DFT results

* triclinic CoBaP2O7 (No. 2), P-site Sb (site 2 of 2), 1 out of 8: HSEsol calculated widest gap near the Fermi level 4.177 eV, calculated gap between filled and empty levels 4.177 eV, net spin moment of the cell 12 μB, largest spin moment on one atom 2.687 μB
* cubic Hf3N4 (I-43d), As substituting for N, 1 in 16: optB88-vdW calculated widest gap near the Fermi level 1.150 eV, calculated gap between filled and empty levels 1.150 eV; vs lab value: undoped Hf3N4 (I-43d): band gap 2.05 eV (soft X-ray absorption and emission spectroscopy)
* stannite SnZnCu2S4, Zn-site Pb, 1 out of 4: revPBE0 calculated widest gap near the Fermi level 1.514 eV, calculated gap between filled and empty levels 1.514 eV
* tetragonal ordered Mg0.5Cd0.25Hg0.25Te (No. 82): HISS calculated widest gap near the Fermi level 2.299 eV, calculated gap between filled and empty levels 2.299 eV
* monoclinic CuAs7PS7Br (No. 14): HSE06+D3(BJ) calculated widest gap near the Fermi level 2.562 eV, calculated gap between filled and empty levels 2.562 eV
* rhombohedral V2SrBa2O8 (No. 166), neutral Sr self-interstitial, 26 atoms/cell: RS-DDH calculated widest gap near the Fermi level 2.890 eV, net spin moment of the cell 2 μB, largest spin moment on one atom 0.935 μB
* SrZnOTe (P21), Cd substituting for Zn, 1 in 8: HSE06 calculated widest gap near the Fermi level 2.628 eV, calculated gap between filled and empty levels 2.628 eV
* CsZnAs (P-6m2), neutral Zn vacancy, 36-atom cell: r2SCAN+rVV10 (remark: doubtful: the moment doesn't fit the electron count, so bands are partly filled on this k-mesh) calculated widest gap near the Fermi level 0.662 eV, calculated gap between filled and empty levels 0.000 eV
* ScHf2NbO8 (C2), N substituting for O (4-fold site), 1 in 16: LDA calculated widest gap near the Fermi level 2.216 eV, calculated gap between filled and empty levels 0.240 eV
* 1T-TiS2: HSE06 calculated widest gap near the Fermi level 0.611 eV, calculated gap between filled and empty levels 0.611 eV; vs lab value: optical gap 0.7 eV (C6 (CdI2 type), 298 K, near-stoichiometric, slightly Ti-rich)
* Ca2SnO4 (Pbam), As substituting for O (4-fold site), 1 in 16: r2SCANh calculated widest gap near the Fermi level 1.233 eV, calculated gap between filled and empty levels 1.233 eV, net spin moment of the cell 1 μB, largest spin moment on one atom 0.495 μB; vs lab value: undoped Ca2SnO4 (Pbam): band gap 5.05 eV
* chalcopyrite AgAlS2 (I-42d), Na substituting for Al, 6.25% Na: RS-DDH (remark: doubtful: the k-mesh, or the interpolation on it, may be too coarse) calculated widest gap near the Fermi level 2.687 eV; vs lab value: undoped AgAlS2 (chalcopyrite, I-42d): band gap 3.13 eV
* RbAuSe (Cmcm), Pb substituting for Au, 1 in 8: HSE06 calculated widest gap near the Fermi level 1.123 eV, calculated gap between filled and empty levels 0.950 eV, net spin moment of the cell 1 μB, largest spin moment on one atom 0.240 μB
* triclinic GaIn6P4As3 (No. 1): HISS calculated widest gap near the Fermi level 1.438 eV, calculated gap between filled and empty levels 1.438 eV
* triclinic ordered AgCd0.5Zn1.5GaS4 (No. 1), Ga-site Ti (site 2 of 2), 1 out of 4: optPBE-vdW (remark: doubtful) calculated widest gap near the Fermi level 1.592 eV
* wurtz-stannite HgCu2SiS4, Cu-site Ge, 1 out of 8: LDA calculated widest gap near the Fermi level 0.431 eV, calculated gap between filled and empty levels 0.000 eV